First-principles data

[PBEsol] HfTiCN [P4/mmm]: E_f = -1.45 eV per atom
[r2SCAN] ZrV2C3 [I4/mmm] (remark: without LO-TO splitting): top zone-centre optical mode = 720 cm-1
[PBEsol] CrB-type VB: density ρ = 5.792 g/cc, avg. NN distance rNN = 1.998 angstrom, a = 3.015 angstrom, b-axis lattice constant = 7.970 angstrom, unit-cell edge length c = 2.947 angstrom, average distance from the V site to its 7 nearest neighbors = 2.239 angstrom [lab value: density = 5.44 g/cm³ (CrB type, pycnometry), a = 3.062, b = 8.05, c = 2.973 Å (295 K, diffraction, on the paper's own axes)]
[WC] rock-salt NaCl [Fm-3m]: direction-averaged hole mass mh (harmonic mean) = 1.281 mₑ
[PBEsol on HSE06 bands + SOC] wurtzite BP (remark: doubtful): isotropically averaged electron mobility μe at room temperature = 3428 cm2/V·s, in-plane (basal) electron mobility at room temperature = 2732 cm2/V·s, c-axis electron mobility at room temperature = 4820 cm2/V·s, directionally averaged hole mobility at room temperature = 1958 cm2/V·s, in-plane (ab) hole mobility at room temperature = 2109 cm2/V·s [lab value: BP (F-43m): hole mobility = 70 cm²/(V s) (300 K); BP (sphalerite, low-temperature, F-43m): hole mobility = 70 cm²/(V s) (298 K); BP (zincblende, F-43m): electron mobility = 120 cm²/(V s), electron mobility = 120 cm²/(V s) (300 K, drift mobility)]
[r2SCAN] L11 PtCu [R-3m], at 10 GPa: average volume per atom = 13.1 Å³/atom
[GW (G₀W₀@PBE)] rock-salt CaSe [Fm-3m], uniaxial strain ∥ [001]: +1.5%: calculated E_gap = 3.61 eV [lab value: unstrained CaSe (NaCl type, Fm-3m): band gap = 3.85 eV (single crystal, 2 K, indirect, X conduction band to Gamma valence band)]
[HSE06@PBE] LiPN2 [I-42d], uniaxial strain ∥ [100]: -1%: calculated E_gap = 5.09 eV
[PBEsol] VRuSi [F-43m]: average volume per atom = 15.1 Å³/atom
[PET-OMAD-S (machine-learned potential)] B2NP [P3m1]: Voigt–Reuss–Hill shear modulus = 163.9 GPa, VRH Young's modulus = 392.4 GPa, elastic modulus C11 = 382.4 GPa, elastic modulus C12 = 87.06 GPa, elastic modulus C13 = 106.8 GPa, elastic modulus C33 = 629.4 GPa
[WC] RuCu2Al [F-43m]: E_f = -0.18 eV per atom
[PW91] InAl2AsSb2 [I-4m2]: calculated direct gap Eg,dir = 0.307 eV